Calculated properties

rhombohedral AgBiSe2 [R-3m], at 3 GPa by GGA-PBEsol => volume 23 Å³/atom [measured: AgBiSe2 (R-3m) at ambient pressure: volume 24.77 Å³/atom (diffraction)]
trigonal discandium carbide (Sc2C) [P-3m1], under biaxial strain of -1.5% in the (0001) plane by DFT-LDA => volume 17 Å³/atom
orthorhombic C2 Ta1 Ti3 V2 [Pmm2] by GGA-PBEsol => volume 14 Å³/atom
hexagonal Co3 Ni1 [P63/mmc] by MACE-MPA-0 (machine-learned potential) => volume 11 Å³/atom
trigonal dysprosium sesquioxide (Dy2O3) [P-3m1] by r2SCAN meta-GGA => volume 14 Å³/atom [measured: Dy2O3 (Ia-3): volume 15.01 Å³/atom (diffraction)]
fluorite-type LaH2 [Fm-3m] by HSE06 hybrid DFT => volume 15 Å³/atom [measured: volume 15.17 Å³/atom (diffraction)]
tetragonal Ba2 Se3 Sr2 Te1 [I4/mmm], 2 GPa by r2SCAN meta-GGA => volume 34 Å³/atom
cubic Ge2 Hf1 O6 Sr1 [F-43m] by HSE06 hybrid DFT => volume 12 Å³/atom
CrSn2 [P6222] by GGA-PBEsol => volume 20 Å³/atom [measured: CrSn2 (Fddd): volume 19.60 Å³/atom (diffraction)]
RuCu4Ni4 [I4/mmm] by HSE06 hybrid DFT => volume 12 Å³/atom
cubic cobaltous oxide [Fm-3m] by PET-OMat-S (machine-learned potential) (remark: not the ground state) => volume 10 Å³/atom [measured: volume 9.71 Å³/atom (diffraction)]
tetragonal carbon bisulfide (CS2) [P42/mnm], 1.5 GPa by rVV10 => volume 23 Å³/atom